DFT results

PET-OMat-S (machine-learned potential) predicts that orthorhombic WVSi4 (Amm2, No. 38) (remark: without LO-TO splitting) has a highest zone-center phonon frequency of 388 cm⁻¹.
As measured, unstrained LiRbF2 (C2/c) has a volume of 15.92 Å³/atom (diffraction). PET-MAD-S 1.6 (machine-learned potential) predicts that monoclinic LiRbF2 (C2/c, No. 15) (+1% uniaxial strain along [100]) has a volume of 15.6 Å³ per atom.